{"formula": "monoclinic FeCoRuGe", "sg": "P2₁/m, no. 11", "xc": "r2SCAN meta-GGA", "net magnetic moment [μB per atom]": 1.25, "experiment": "FeCoRuGe (F-43m): saturation moment per atom 1.25 μB (5 K, isothermal magnetisation)"}
{"formula": "cubic Fe₅Co₈Ge₃", "sg": "Pm3̄m, no. 221", "xc": "r2SCAN meta-GGA", "net magnetic moment [μB per atom]": 1.74}
{"formula": "orthorhombic Rb₂GeO₃", "sg": "Cmc2₁, no. 36", "xc": "r2SCAN+U", "net magnetic moment [μB per atom]": 0.00}
{"formula": "cubic LiNiInSn", "sg": "F4̄3m, no. 216", "xc": "r2SCAN meta-GGA", "net magnetic moment [μB per atom]": 0.00}
{"formula": "hexagonal SrLa₂O₃(O₂)", "sg": "P6₃/mmc, no. 194", "xc": "r2SCAN meta-GGA", "net magnetic moment [μB per atom]": 0.00}
{"formula": "Na2WO4", "sg": "Fddd", "xc": "r2SCAN meta-GGA", "net magnetic moment [μB per atom]": 0.00}
{"formula": "orthorhombic Cs₂Mn₃S₄", "sg": "C222, no. 21", "xc": "r2SCAN meta-GGA", "net magnetic moment [μB per atom]": 0.56}
{"formula": "tetragonal RbLi₂CuS₂", "sg": "I4/mmm, no. 139", "xc": "r2SCAN+rVV10", "net magnetic moment [μB per atom]": 0.00}
{"formula": "Na3Ba2V2Se8", "sg": "P2", "xc": "r2SCAN meta-GGA", "net magnetic moment [μB per atom]": 0.00}
{"formula": "orthorhombic ZnNi₂O₄", "sg": "Imma, no. 74", "xc": "r2SCAN+U", "net magnetic moment [μB per atom]": 0.00}
{"formula": "pyrite-type lead(IV) oxide", "xc": "r2SCAN+rVV10", "net magnetic moment [μB per atom]": 0.00}
{"formula": "vacancy-ordered double perovskite Rb2PtCl6", "sg": "Fm-3m", "xc": "r2SCAN meta-GGA", "net magnetic moment [μB per atom]": 0.00}
{"formula": "Na2Fe2Se3S", "sg": "C2", "xc": "r2SCAN+rVV10", "net magnetic moment [μB per atom]": 0.00}
{"formula": "tetragonal RbBrCl₂", "sg": "I4/mcm, no. 140", "xc": "r2SCAN meta-GGA", "net magnetic moment [μB per atom]": 0.00}
{"formula": "tetragonal TaW₄SiB₂", "sg": "I4/mcm, no. 140", "xc": "DFT (PBE)", "net magnetic moment [μB per atom]": 0.00}
{"formula": "cubic YScMgZn", "sg": "F4̄3m, no. 216", "xc": "DFT (PBE)", "net magnetic moment [μB per atom]": 0.00}